Within DFT (r2SCAN), a V2ZnGaN(0001) slab in P3m1 is found to have a γ_surf of 1.11 J/m2.

Pd(100)|MgO|NiO|NiO at −1% strain was studied in our DFT code (r²SCAN), where its work function equals 3.99 eV, its ordering energy E_order equals 127 meV, its film stress × thickness equals -23.0 N/m and its work of separation W_sep equals 1.06 J/m2.

Within VASP (PBEsol), MoSe2, doped with 10^19.3 cm⁻³ Nb, grown at 800 °C with anion share 0.75 (remark: an upper limit) is found to have a log10 of the compensating charge density in e/cm³ of 12.

Within DFT-PBE, B2 PdBe in Pm-3m is found to have a density ρ of 8.47 g/cc, a formation energy with respect to competing phases of -139 meV per atom, an atomisation energy per atom of 4.30 eV per atom and an electronic DOS g(EF) of 0.34 per eV per atom. Experiment gives it a density of 8.54 g/cm³ (X-ray density).

Si: the Si(001) surface with 1 B, 2 P and 1 H added, structure 590a42 was studied in DFT (r2SCAN), where its energy referenced to the starting point equals -1.92 eV.

Within DFT-PBE, a Li2PtGa(110) slab in F-43m is found to have a work function Φ of 3.80 eV.

Within DFT (r2SCAN), Pt3Ge in I4/mcm is found to have a calculated Eg of 0.00 eV.

Within hybrid DFT (HSE06), ZnGa2ZrN4 in R3m is found to have a calculated Eg of 2.91 eV.

a WOSe2(110) slab in P4/mbm was studied in r²SCAN+rVV10, where its work function Φ equals 5.62 eV.

CaNd2Pd2 in R-3 was studied in DFT (r2SCAN) (remark: 4f moments left out), where its magnetization M equals 0.00 μB per atom.

Within DFT (r2SCAN), a WMnB(102) slab in Pnma is found to have a work function Φ of 4.77 eV.

Tl7Sm6InSe14 in R-3 was studied in hybrid DFT (HSE06) (remark: 4f levels left out), where its calculated Eg equals 1.03 eV.

Within DFT-PBE, a PtBe(101) slab in P4/mmm is found to have a work function Φ of 5.37 eV.

Within DFT-PBE, Al Σ5(310) with Cu and Y is found to have a grain-boundary energy γGB of -0.681 J/m2, a work of separation W_sep of 2.06 J/m2, an energy change on solute segregation of -0.919 eV per solute and a ΔE_seg of the most weakly bound solute of -0.426 eV.

UIr3B4 in P63/m was studied in DFT (r2SCAN), where its largest local moment equals 1.68 μB, its net magnetization equals 0.00 T, its absolute spin polarisation at the Fermi level equals 0.0 % and its energy gain of the FM state over the most stable alternative spin configuration equals -35 meV per magnetic atom.

Within DFT (r2SCAN), a ScBeSi(112) slab in I4_1md is found to have a γ_surf of 1.60 J/m2.

Within the Bethe-Salpeter equation (on r²SCAN's bands), Li2SnS3 in C2/c is found to have a lowest singlet exciton binding energy from the Bethe–Salpeter equation of 0.196 eV, an energy of the first non-dark singlet exciton relative to the lowest singlet of 194 meV and a ΔEST of 49.9 meV.

YPtAl in Pnma was studied in DFT (r2SCAN), where its ΔEf equals -1.24 eV per atom.

Within DFT (r2SCAN), tetragonal lanthanum oxychloride in P4/nmm is found to have a calculated Eg of 4.56 eV.

LiLuO2 in R-3m was studied in hybrid DFT (HSE06), where its calculated smallest direct band-gap energy Eg,dir equals 6.30 eV.

Within DFT-PBE, LaRh in P6_3/mmc is found to have a magnetization M of 0.00 μB per atom.

Within r²SCAN+rVV10, AlAsO4 in Cmmm is found to have a mean atomic volume of 8.9 Å³/atom. As measured, AlAsO4 (P3121) has a volume of 13.66 Å³/atom (diffraction).

Br|Ge1Si1|CH3 at −3% strain with 3.3×10¹² electrons per cm² was studied in VASP (PBE, rigid bands), where its ΔEg (Stark) equals 76 meV, its gate bias voltage equals 0.440 V and its capacitance-equivalent SiO₂ thickness equals 1.57 nm.

Within DFT (r2SCAN), LiMgInF6 in P312 is found to have a density ρ of 4.05 g/cc, a formation energy with respect to competing phases of 73 meV per atom and an atomisation energy per atom of 4.38 eV per atom.

Within DFT-PBE, a full-Heusler LiIrGa2(111) slab (another cut) is found to have a γ_surf of 0.85 J/m2.

a chalcopyrite copper aluminum ditelluride(110) slab was studied in band alignment in G0W0 (on r²SCAN's bands), where its E_vac − E_VBM at the G0W0 level equals 5.54 eV and its electron affinity from one-shot GW equals 3.43 eV.

a chalcopyrite copper aluminum disulfide(211) slab was studied in DFT (r2SCAN), where its γ_surf equals 0.81 J/m2.

Sm3Sc3Pd2Au in P-62m was studied in DFT (r2SCAN) (remark: 4f moments left out), where its largest local moment equals 0.15 μB, its net magnetization equals 0.08 T, its absolute spin polarisation at the Fermi level equals 1 % and its energy gain of the FM state over the most stable alternative spin configuration equals 10 meV per magnetic atom.

Sr2HgBr6 in R-3 was studied in rev-vdW-DF2, where its magnetization M equals 0.00 μB per atom.

Within r²SCAN+rVV10, PbV2O6 in C2/m is found to have a ΔEf of -2.33 eV per atom. As measured, PbV2O6 (Pnma) has a formation enthalpy of -1842 kJ/mol (room-temperature solution calorimetry).

Within DFT (r2SCAN), Zr3Be4H in Imm2 is found to have a density ρ of 4.82 g/cc, an atomisation energy per atom of 4.57 eV per atom and an electronic DOS g(EF) of 0.48 per eV per atom.

LiMgBN2 in P4/nmm was studied in HSE06+D3, where its magnetization M equals 0.00 μB per atom.